First-principles data

r²SCAN run on tetragonal Rh5Cu [P4/mmm, No. 123], at 12 gigapascals (remark: without LO-TO splitting) finished: maximum zone-center phonon frequency (no LO-TO splitting) = 279 cm^-1
DFT-LDA run on monoclinic CoPt3 [C2/m, No. 12], +3.6% equibiaxial strain in (001), other strain components zero finished: magnetic moment per atom = 0.72 μ_B/atom; vs lab value: unstrained Co0.25Pt0.75 (Pm-3m): saturation moment per atom = 0.7 μB